Computed values

At the MACE-MPA-0 (machine-learned potential) level, SrSiSb2 (space group P3m1) (remark: doubtful: it relaxed to a cell whose proportions differ from the given one's by over 8%) shows an elastic tensor component C<sub>11</sub> of 17.89 GPa, an elastic tensor component C<sub>12</sub> of 17.92 GPa, an elastic tensor component C<sub>13</sub> of 23.90 GPa, an elastic tensor component C<sub>33</sub> of 66.48 GPa and an elastic tensor component C<sub>44</sub> of -42.75 GPa.
According to rVV10, rhombohedral FeBr<sub>3</sub> (iron tribromide) (space group R-3) (+1.2% equibiaxial strain in (0001)) has a minimum optical phonon frequency ω<sub>min</sub> at the Γ point (imaginary modes negative) of 58.65 1/cm.
According to DFT (PBE), antiperovskite Ca<sub>3</sub>SnO (-1.5% equibiaxial strain in (001)) has a mass density of 3.819 g cm⁻³, a mean NN distance of 2.592 angstrom, a shortest O–neighbor distance in the first coordination shell of 2.383 angstrom, a first-shell O bond distance (max.) of 2.441 angstrom and an out-of-plane strain ε<sub>⊥</sub> for the (001) orientation of 0.892 %.
At the DFT (r2SCAN) level, monoclinic Nb<sub>4</sub>AlN<sub>5</sub> (space group C2/m) (-2% equibiaxial strain in (100)) shows a N(E) within ~0.2 eV of E<sub>F</sub> of 0.327 states/eV per atom and a mean in-plane stress σ<sub>∥</sub> (positive = tensile) of -5.171 GPa.
According to GW (G₀W₀@PBE), orthorhombic HfGeO<sub>4</sub> (hafnium germanate) (space group Cmmm) has a computed direct gap E<sub>g</sub>,dir of 3.275 eV.
According to DFT (PBEsol), trigonal GaAl<sub>2</sub>As<sub>3</sub> (space group P3m1) ([1-100] axis strained uniaxially by +0.8%) has an a-axis length of 4.035 angstrom, a cell parameter along the c axis of 9.813 angstrom, a mass density of 4.204 g cm⁻³, a mean NN distance of 2.458 angstrom, a shortest As–neighbor distance in the first coordination shell of 2.455 angstrom and a first-shell As bond distance (max.) of 2.467 angstrom.
According to GW (G₀W₀@PBE), tetragonal B<sub>2</sub>SbAs (space group P-4m2) has a computed direct gap E<sub>g</sub>,dir of 1.361 eV.
At the PET-MAD-S 1.6 (machine-learned potential) level, trigonal GeSi<sub>5</sub>C<sub>6</sub> (space group P3m1) shows a volume of 11 Å³ per atom.
According to DFT (PBEsol), trigonal In<sub>3</sub>GaSb<sub>4</sub> (space group P3m1) (+3% equibiaxial strain in (0001)) has a volume of 35 Å³ per atom.
Experimentally, AgInSe2 (chalcopyrite, I-42d) has a density of 5.81 g/cm³ (X-ray). According to DFT (PBEsol), tetragonal AgInSe<sub>2</sub> (AISe) (space group I4<sub>1</sub>/amd) has a mass density of 7.266 g cm⁻³, a mean NN distance of 2.774 angstrom, an a-axis length of 5.548 angstrom, a cell parameter along the c axis of 11.30 angstrom and a minimum distance from Ag to any other atom of 2.774 angstrom.
According to rev-vdW-DF2, trigonal WHfSe<sub>4</sub> (space group P3m1) has a mass density of 8.274 g cm⁻³, a mean NN distance of 2.613 angstrom, an a-axis length of 3.543 angstrom, a cell parameter along the c axis of 12.52 angstrom and an average Hf-site bond length (6 nearest neighbors) of 2.640 angstrom.
According to HSE03, rhombohedral Al<sub>4</sub>NP<sub>3</sub> (space group R3m) (same cell size and shape as Ga<sub>4</sub>NP<sub>3</sub>) has a computed VBM–CBM gap of 1.0 eV.
According to DFT-LDA, monoclinic MnFeCo<sub>2</sub> (space group P2/m) has a computed VBM–CBM gap of 0.0 eV.
As measured, unstrained PbS (Fm-3m) has a highest zone-centre phonon of 65 cm⁻¹ (at 300 K). According to optB86b-vdW, galena (lead sulphide) (+1.2% [001]/[110] shear strain) (remark: without LO-TO splitting) has a top zone-centre optical mode of 85 1/cm.
According to DFT (PBE), orthorhombic SnC<sub>3</sub> (space group Imm2) has a N(E) within ~0.2 eV of E<sub>F</sub> of 0.228 states/eV per atom.
Experimentally, BaF2 (Fm-3m) has a shear modulus of 25.5 GPa (298 K, ultrasonic pulse superposition) and a Young's modulus of 65.6 GPa (295 K, Hill average of single-crystal elastic constants). According to PET-OMAD-S (machine-learned potential), hexagonal BaF<sub>2</sub> (barium difluoride) (space group P-62m) has a G<sub>H</sub> of 25.99 GPa, a polycrystalline Young's modulus (Hill) of 68.79 GPa, an elastic tensor component C<sub>11</sub> of 103.4 GPa, an elastic tensor component C<sub>12</sub> of 54.00 GPa, an elastic tensor component C<sub>13</sub> of 42.18 GPa and an elastic tensor component C<sub>33</sub> of 102.5 GPa.